Computed values

According to DFT (PBEsol), a 2D form of AlBiSe has an electron affinity (EA) of 3.26 eV. According to r2SCAN meta-GGA, the orthorhombic Zn3S2Te(010) surface (Imm2, no. 44) (11.9 Å thick layer) has an electron affinity (EA) of 3.49 eV. At the HSE06 hybrid DFT level, the (11-20) surface of KLaSSe (R3m) (6.5 Å film) shows an electron affinity (EA) of 2.05 eV. At the DFT-LDA level, the rhombohedral InBiTe2(11-20) surface (R3m, no. 160) (8.8 Å thick layer) shows an electron affinity (EA) of 3.87 eV. At the HISS level, the tetragonal InGaTe2(101) surface (I4/mcm, no. 140) (10.4 Å thick layer) shows an electron affinity (EA) of 4.20 eV. At the HISS level, the monoclinic Pb2O3(001) surface (P21/c, no. 14) (14.4 Å thick layer) shows an electron affinity (EA) of 4.19 eV. According to DFT (PBEsol), the trigonal LaCoPoO6(11-20) surface (P312, no. 149) (10.4 Å thick layer) has an electron affinity (EA) of 5.45 eV. At the DFT (PBEsol) level, a chlorine atom occupying a sulfur lattice site (next to 1 Re and 2 W) in a sheet of TaWReS6 (sublattice concentration 1/30) (remark: doubtful) shows an electron affinity (EA) of 4.41 eV. According to HISS+SOC, the monoclinic BeTlBr3(001) surface (C2/m, no. 12) (10.8 Å thick layer) has an electron affinity (EA) of 2.98 eV. According to r2SCAN+D3(BJ), a 2D form of monoclinic Hf2Zr3S7Se3 (Cm, no. 8) (2 layers thick) has an electron affinity (EA) of 5.19 eV. According to r2SCAN+D3(BJ), the (11-20) surface of CdS (R3m) (4.1 Å film) has an electron affinity (EA) of 3.68 eV. Experimentally, CdS (P63mc) has an electron affinity of 4.8 eV (single crystal, photoemission). At the r2SCAN-L level, the trigonal SnGeSiO6(11-20) surface (P312, no. 149) (7.2 Å thick layer) (remark: doubtful: the cells may differ in a second way, such as a distortion that only some of them made, so their differences needn't come from the stated change) shows an electron affinity (EA) of 5.41 eV. At the vdW-DF-C09 level, the orthorhombic YWN3(010) surface (Ama2, no. 40) (7.2 Å thick layer) shows an electron affinity (EA) of 2.89 eV. At the HSE06 hybrid DFT level, the orthorhombic LaO3(001) surface (Cmcm, no. 63) (8.3 Å thick layer) shows an electron affinity (EA) of 3.22 eV. According to DFT (PBEsol), the monoclinic In2Al3PAs4(010) surface (Cm, no. 8) (6.1 Å thick layer) has an electron affinity (EA) of 4.89 eV. According to HSE06 hybrid DFT, the tetragonal Pb3Sn2S4Se(100) surface (I4mm, no. 107) (4.2 Å thick layer) has an electron affinity (EA) of 3.03 eV. According to MS1, the tetragonal La2Y4Sn3O2(101) surface (I4/mmm, no. 139) (9.1 Å thick layer) has an electron affinity (EA) of 2.53 eV. At the r2SCAN meta-GGA level, the trigonal RbSnInCl6(11-20) surface (P312, no. 149) (3.5 Å thick layer) shows an electron affinity (EA) of 3.75 eV. According to r2SCAN meta-GGA, the orthorhombic TlI3(010) surface (Pnma, no. 62) (6.2 Å thick layer) has an electron affinity (EA) of 4.36 eV. At the HISS level, the (010) surface of Y2ScIn3Se6 (C2/m) (12.0 Å film) shows an electron affinity (EA) of 2.89 eV. At the rVV10 level, a 2D form of monoclinic VCdI4 (C2/m, no. 12) (1 layer thick) shows an electron affinity (EA) of 4.51 eV. At the DFT-LDA level, the (11-20) surface of CsGaBiH (P3m1) (9.1 Å film) shows an electron affinity (EA) of 2.88 eV. At the r2SCAN meta-GGA level, the (100) surface of Ag2InGaTe4 (I-42m) (15.7 Å film) shows an electron affinity (EA) of 4.09 eV. At the HSE06 hybrid DFT level, the (100) surface of GaAl2N3 (C2/m) (6.2 Å film) shows an electron affinity (EA) of 2.41 eV.